| Compound | Symmetry | System | Functional | Remark | Computed band-gap energy [eV] | expt. |
|---|---|---|---|---|---|---|
| hexagonal ZnSe | P6₃mc, #186 | with the lattice vectors of ZnS | PBEsol | - | 1.94 | unstrained ZnSe (wurtzite, P63mc): band gap = 2.8 eV (300 K, direct) |
| rhombohedral Bi₃SbTe₆ | R3m, #160 | (0001) in-plane biaxial strain of +2% | LDA | doubtful: the gap is so narrow that the bands may be crossed or inverted | 0.05 | - |
| Sb₄Se₃Te₃ | - | ultrathin sheet | HSE06 | - | 0.98 | - |
| cubic NiSe | F4̄3m, #216 | - | HSE06 | - | 0.00 | - |
| SnMoTe4 | P3m1 | - | rSCAN | - | 0.00 | - |
| 1T-HfSe₂ | P3̄m1, #164 | (0001) in-plane biaxial strain of -1.5% | PBE+D3(BJ) | doubtful: the gap is so narrow that the bands may be crossed or inverted | 0.05 | unstrained HfSe2 (P-3m1): band gap = 1.31 eV (20 K, transmittance and thermoreflectance) |
| tetragonal Mg₂ZnO₃ | I4/mmm, #139 | +1.6% strain applied along the [100] axis | PBEsol | - | 2.32 | - |
| rocksalt NaH | - | - | GW (G₀W₀@PBE) | - | 6.07 | - |
| rutile TiO₂ | P4₂/mnm, #136 | - | HSE06 | - | 3.24 | band gap = 3.0 eV (rutile) |
| cubic KTaO₃ | - | (001) in-plane biaxial strain of +2% | PBEsol | - | 1.95 | KTaO3 (Pm-3m): band gap = 3.5 eV (n-type) |
| ThPd | Pnma | +1.5% biaxial strain in the (001) plane | r2SCAN+D3(BJ)+SOC | - | 0.00 | - |
| trigonal PbAs₂O₆ | P3̄1m, #162 | with the lattice vectors of HgAs₂O₆ | HSE06@PBE | - | 2.86 | - |